Crystal; Space group; Case; expt.; Functional; Remark; Result
CaZnO2(001); Pnma, no. 62; film 5.3 angstroms in thickness; -; r2SCAN; -; specific surface energy 1.03 J m-2
CaPd2In7(100); I4/mmm, no. 139; film 4.6 angstroms in thickness; -; HSE06; doubtful: it includes the strain energy of another functional's geometry; specific surface energy 0.76 J m-2
La2AgCu; P4/mmm; (110) surface, 13.1 Å film; -; mBEEF; -; electronic density of states near the Fermi level (within about 0.2 eV) 0.899 states/eV per atom
Mg2Zn3S4Se; Cm, no. 8; -; -; HSE06; -; "lattice parameter a 20.51 Å; lattice constant b 3.941 Å; c lattice constant 5.571 Å"
Sn3S4Se2; -; free-standing 2D crystal; -; PBEsol; -; "calculated largest Eg near the Fermi energy 0.945 eV; calculated energy of the lowest unoccupied state relative to the highest occupied state 0.945 eV"
HfSeTe; P2/m; -; -; r2SCAN+D3(BJ); -; electronic density of states near the Fermi level (within about 0.4 eV) 0.126 states/eV per atom
Sc3CoIn2; P4/mmm; -; -; PBEsol; -; magnetic moment per atom 0.03 μB per atom
ZrSn3S7Te; P3m1, no. 156; neutral vacant S site (site 3 of 7), periodic cell with 36 atoms; -; r2SCAN-L; -; electronic density of states near the Fermi level (within about 0.4 eV) 0.193 states/eV per atom
ScNiSn; F-43m; -; ScNiSn (Pnma): volume = 18.03 Å³/atom (diffraction); LDA; -; V/N 18.2 Å3/atom
ScRh4(110); I4/m, no. 87; film 8.6 angstroms in thickness; -; SCAN+rVV10; -; WF 4.84 eV
FeCo6Pd(11-20); P3m1, no. 156; film 5.0 angstroms in thickness; -; HSE12; doubtful: the run may have ended in a false, metastable or unconverged electronic or spin state; "electronic density of states near the Fermi level (within about 0.2 eV) 0.141 states/eV per atom; spin polarization near the Fermi level 64.57 %"
Nb4Pt; Fmmm, no. 69; -; -; PBEsol; -; bulk modulus 203 GPa
Zr2CoGe(001); P21/m, no. 11; film 6.9 angstroms in thickness; -; r2SCAN; -; WF 2.93 eV
MgCuZn2Se4; I-42m; (100) surface, 14.0 Å film; -; PBEsol; -; specific surface energy 0.52 J m-2
HfPd14Ag; P4/mmm; neutral Pd vacancy (site 3 of 5), 32-atom cell; -; AM05; -; electronic density of states near the Fermi level (within about 0.4 eV) 1.178 states/eV per atom
CoPdGe2Si2(11-20); R3m, no. 160; film 7.9 angstroms in thickness; -; PBEsol; -; specific surface energy 1.22 J m-2
SrMg4Zn; Pmma, no. 51; neutral Mg-on-Sr antisite defect, 48-atom host supercell, chemical potentials taken from the elemental phases; -; HSE06; doubtful: it includes the strain energy of another functional's geometry; defect formation energy 1.01 eV
La2Ru2Ga2C; C2/m; -; -; PBEsol; -; V/N 19.1 Å3/atom
MgB4 (magnesium tetraboride); Pnma, no. 62; Bi dopant on a Mg site, 1 in every 8 substituted; -; MACE-MPA-0 (machine-learned potential); -; ΔE_sub 3.34 eV
α-dilithium oxide(311); -; film 18.0 angstroms in thickness; bulk Li2O (Fm-3m): band gap = 8.0 eV (single crystal); HSE06; -; calculated E_gap 3.96 eV
MgSc2Hf(10-10); R-3m, no. 166; film 4.6 angstroms in thickness; -; r2SCAN; -; WF 3.53 eV
MnRhCoZn; F-43m, no. 216; -; -; LDA; -; magnetic moment per atom 0.81 μB per atom
InGa3N2As2; Pm, no. 6; neutral vacant Ga site (site 1 of 3), periodic cell with 32 atoms; -; r2SCAN; -; maximum displacement of a host atom from its unrelaxed position 0.532 Å
cubic antiperovskite Ba3SnO; -; -; -; B3LYP; -; "calculated largest Eg near the Fermi energy 0.576 eV; calculated energy of the lowest unoccupied state relative to the highest occupied state 0.576 eV"